formula  symmetry  system  functional  result  observed
AlO₅Sr₂Y  C2/m  -  r2SCAN meta-GGA  ρ 5.24 g/cc; cohesive energy 6.20 eV/atom  -
Ba2Nb5O9  P4/mmm  (101) surface  r2SCAN meta-GGA  E_surf 1.48 J m⁻²  -
Fe21Ti9O40  P1  -  r2SCAN+U  ΔE_f -2.19 eV/atom  -
O₃Sc₂  Pc  NSP calculation  r2SCAN meta-GGA  ρ 3.80 g/cc; cohesive energy 7.11 eV/atom  O3Sc2 (Ia-3): cohesive energy 7.03 eV per atom (with the zero-point motion left in, extrapolated to 0 K, from enthalpies of formation and atomisation); O3Sc2 (cubic, Ia-3): density 3.864 g/cm³ (298 K)
BaGa₃La₅  P1  -  r2SCAN meta-GGA  average volume per atom 33.7 A^3/atom  -
Ba4Be4Si19  P-43n  -  r2SCAN meta-GGA  bulk modulus K 77 GPa  -
O₂V  P2₁/c  u: 3.6, j: 0.47, bands: r2scan, kelvin: 600  r2SCAN+DMFT on the frontier bands at 600 K with U = 3.6 eV and J = 0.47 eV, paramagnetic  computed electronic gap of the paramagnetic phase from dynamical mean-field theory applied to the frontier bands 1.2 eV; paramagnetic-state persistent on-site moment (one Cartesian component) from dynamical mean-field theory on the frontier bands 1 Bohr magnetons  O2V (monoclinic, P21/c): band gap 0.7 eV (low-temperature semiconducting phase)
rutile NiO₂  -  -  r2SCAN meta-GGA  magnetic moment per atom 0.13 Bohr magnetons per atom  -